{"formula": "ScCrN2", "sg": "C2/c", "xc": "r2SCAN+rVV10", "density [g/cm³]": 5.20, "energy above competing phases [meV/atom]": 28, "cohesive energy [eV/atom]": 5.97}
{"formula": "ThCo2Si2", "sg": "I4/mmm", "xc": "GGA-PBE", "energy of formation [eV/atom]": -0.80}
{"formula": "YCu3S3", "sg": "R-3", "xc": "HSE", "calculated band gap [eV]": 2.36, "measured": "YCu3S3 (trigonal, P-3): band gap 1.78 eV (conductivity)"}
{"formula": "perovskite RbCaH3", "xc": "G0W0 from r2SCAN", "calculated excess of the least direct gap over the band gap by G0W0, before the exciton [eV]": 0.00}
{"formula": "FeRuCl6", "sg": "P312", "xc": "r2SCAN+U", "calculated least direct gap [eV]": 0.58}
{"formula": "La2EuMg3", "sg": "P-3m1", "xc": "r²SCAN", "volume [Å³/atom]": 31.9}
{"formula": "Rb2NaMoF6", "sg": "Fm-3m", "xc": "GGA-PBE", "largest atomic moment [μB]": 1.69, "magnetisation [T]": 0.00, "lead of parallel spins over the best other order [meV per magnetic atom]": -1}
{"formula": "KSn", "sg": "C2/c", "xc": "r²SCAN", "energy of formation [eV/atom]": -0.37}
{"formula": "SrRhSi3", "sg": "I4mm", "case": "without spin polarization", "xc": "GGA-PBE", "energy of formation [eV/atom]": -0.60}
{"formula": "gamma-Fe2SiO4", "case": "double counting: following, kelvin: 600", "xc": "PBEsol+DMFT at 600 K, paramagnetic", "paramagnet's gap by DMFT [eV]": 3.3, "paramagnet's largest lasting local moment along one axis by DMFT [μB]": 3.9, "largest instantaneous local moment along one axis by DMFT [μB]": 3.88}
{"formula": "NiTc2O6", "sg": "P42/mnm", "xc": "r2SCAN+U", "remark": "the magnetic order is undecided", "largest atomic moment [μB]": 1.59, "magnetisation [T]": 0.25, "size of the spin polarisation at Fermi level [%]": 100, "lead of parallel spins over the best other order [meV per magnetic atom]": -120}
{"formula": "Al9O3N7", "sg": "R3m", "xc": "r²SCAN", "density [g/cm³]": 3.38, "energy above competing phases [meV/atom]": 43, "cohesive energy [eV/atom]": 5.94, "measured": "Al9O3N7 (27R, R-3m): density 3.26 g/cm³ (calculated from lattice parameters)"}
{"formula": "Na2(NO2)(NO3)", "sg": "P1", "xc": "DD-r2SCANH", "calculated band gap [eV]": 7.80}
{"formula": "CsCr2OS2", "sg": "Pmma", "xc": "r²SCAN", "largest atomic moment [μB]": 2.80, "magnetisation [T]": 0.00, "size of the spin polarisation at Fermi level [%]": 0.0, "lead of parallel spins over the best other order [meV per magnetic atom]": -110}
{"formula": "KBPO4F", "sg": "Cc", "xc": "r²SCAN", "volume [Å³/atom]": 13.2}
{"formula": "ZrIr2Cu", "sg": "I4/mmm", "xc": "r²SCAN", "energy of formation [eV/atom]": -0.49}
{"formula": "Sm2Mo2C3", "sg": "C2/m", "xc": "the Hubbard-I limit (on PBEsol, with multiplets scaled to measurement)", "height of the empty 4f level above the Fermi level [eV]": 1.72, "valence of the lanthanide in the Hubbard-I limit": 3}
{"formula": "FeOF", "sg": "Pca21", "case": "double counting: following, kelvin: 600", "xc": "PBEsol+DMFT at 600 K", "magnetic ions' share of the states at the poorer edge of the gap by DMFT, taken as 0 if there is no gap or a wide band sets it [%]": 40}
{"formula": "K3O(N3)", "sg": "P21/c", "xc": "r2SCAN+rVV10", "volume [Å³/atom]": 19.4}
{"formula": "Fe2SnS4", "sg": "I4", "xc": "r²SCAN", "largest atomic moment [μB]": 3.25, "magnetisation [T]": 0.00}
{"formula": "PuMnH8", "sg": "P4/nnc", "xc": "r²SCAN", "energy of formation [eV/atom]": -0.17}
{"formula": "LaGa2H", "sg": "P3m1", "xc": "r²SCAN", "density [g/cm³]": 6.46, "energy above competing phases [meV/atom]": -21, "cohesive energy [eV/atom]": 3.69, "states at Fermi level [per eV per atom]": 0.03}
{"formula": "LiRhSe2", "sg": "P-3m1", "xc": "mBJ", "calculated band gap in mBJ [eV]": 0.92}
{"formula": "LaZnGe", "sg": "P63/mmc", "xc": "GGA-PBE", "density [g/cm³]": 6.56, "energy above competing phases [meV/atom]": 8, "cohesive energy [eV/atom]": 3.72, "states at Fermi level [per eV per atom]": 0.77}